1. LaPdP in P63/mmc: PET-OMat-S (machine-learned potential) volume 21 Å³ per atom
2. ZnSe in R3m, #160, -2% biaxial strain in the (0001) plane: HSE06 (remark: without LO-TO splitting) top optical phonon 243 cm⁻¹ [experimental value: unstrained ZnSe (zincblende, F-43m): highest zone-centre phonon = 207 cm⁻¹ (Raman scattering)]
3. Tl₂NaIrF₆ in Fm3̄m, #225, on the lattice of K2NaIrF6: MN15-L calculated band gap 2.5 eV
4. Mg₄Bi₂O in I4/mmm, #139: HSEsol calculated smallest direct gap 1.110 eV, hole mass (harmonic mean over directions) 0.257 m_e
5. Zn₂Si in Fm3̄m, #225: LDA bulk modulus 90 GPa
6. SrAl2PtPb in Fmm2: PBEsol volume 23 Å³ per atom
7. Ca₂La₄CoNi₃ in Cm, #8: LDA (remark: doubtful: it includes the strain energy of another functional's geometry) energy of mixing from CaLa2Ni2 and CaLa2Co2 in the Cmmm structure -5.058 meV/atom
8. NiSiP in F4̄3m, #216, on the lattice of NiAlP: r²SCAN+rVV10 calculated band gap 0.0 eV
9. Sc₃RhIn₂ in P4/mmm, #123: MACE-MPA-0 (machine-learned potential) energy of formation -0.6 eV per atom
10. CdZn3Te4 in P-4m2, +0.8% biaxial strain in the (001) plane: PBEsol lowest optical phonon at the zone centre (negative if imaginary) 37.31 cm⁻¹
11. TlInSeCl₆ in I4̄, #82, -1.6% uniaxial strain along [001]: r2SCAN (remark: without LO-TO splitting) top optical phonon 291 cm⁻¹
12. KICl in P1, #1: MS0 calculated band gap 2.3 eV
13. orthorhombic BeSiN2 in Pna21, -1.6% biaxial strain in the (001) plane: PBEsol volume 8 Å³ per atom [experimental value: unstrained BeSiN2 (Pna21): volume = 8.36 Å³/atom (diffraction)]
14. Mg₂SnSiN₄ in I4̄2m, #121, -1.5% uniaxial strain along [100]: PBEsol calculated band gap 1.3 eV
15. Cu₁₀InSn in C2/m, #12, -1.6% biaxial strain in the (010) plane: PET-MAD-S 1.6 (machine-learned potential) lowest optical phonon at the zone centre (negative if imaginary) 48.65 cm⁻¹
16. HfTaNbC₂ in Imm2, #44: PBEsol (remark: without LO-TO splitting) top optical phonon 654 cm⁻¹